Calculated properties

Na2GaRhSe4 (P2/m) was studied in HSE06, where its net spin moment equals 0.00 μB per atom.
Within r2SCAN+U, NiLa2O4 (P42/ncm, tetragonal) is found to have an atomic volume of 13.7 Å³/atom. Measurements on NiLa2O4 (P42/ncm) find a volume of 13.51 Å³/atom (diffraction).
Within r2SCAN+rVV10, GaVP4O14 (P21, monoclinic) is found to have a formation energy per atom of -2.36 eV/atom.
Al3Pm(30-31) surface (P63/mmc, hexagonal) was studied in r²SCAN, where its surface energy γ equals 1.27 J m-2.
AgThAsO (P4/mmm, tetragonal) was studied in r²SCAN, where its calculated density equals 9.61 g/cm^3, its energy above the convex hull of competing phases equals 74 meV atom⁻¹, its E_coh equals 5.59 eV/atom and its density of states at the Fermi level equals 0.17 per eV per atom.
Within r²SCAN, Gd2O3 (Ia-3, cubic) (remark: the magnetic order is undecided) is found to have a net spin moment of 0.00 μB per atom.
HfY2CaSe6 (C2/m, monoclinic) was studied in r2SCAN+rVV10, where its formation energy per atom equals -1.99 eV/atom.
The (001) surface of ZrPo3 (P21/m) was studied in r2SCAN+D4, where its workfunction equals 4.72 eV.
Within r²SCAN, ordered PtGe0.5Si0.5 (P21/c, monoclinic) is found to have an atomic volume of 15.8 Å³/atom.
Within r²SCAN, MgInO4B warwickite is found to have a formation energy per atom of -2.50 eV/atom.
Within r²SCAN, RbTaNb12O33 (Pmmm) is found to have a calculated density of 4.39 g/cm^3, an energy above the convex hull of competing phases of 24 meV atom⁻¹ and an E_coh of 6.70 eV/atom.
Ru3Co (P-6m2, hexagonal) was studied in r²SCAN, where its calculated E_gap equals 0.00 eV.
Within r²SCAN, ZnMg2P2 (I-42d, tetragonal) is found to have a net spin moment of 0.00 μB per atom.
TaPd6Cu2 (P-31m) was studied in r²SCAN, where its calculated density equals 12.03 g/cm^3, its energy above the convex hull of competing phases equals 94 meV atom⁻¹, its E_coh equals 4.69 eV/atom and its density of states at the Fermi level equals 0.63 per eV per atom.
Ta3TiN4(21-30) surface (P-6m2, hexagonal) was studied in r²SCAN, where its surface energy γ equals 2.74 J m-2.
Ta4CN3 (P63/mmc) was studied in r²SCAN, where its calculated density equals 14.89 g/cm^3, its energy above the convex hull of competing phases equals 50 meV atom⁻¹, its E_coh equals 7.87 eV/atom and its density of states at the Fermi level equals 0.21 per eV per atom.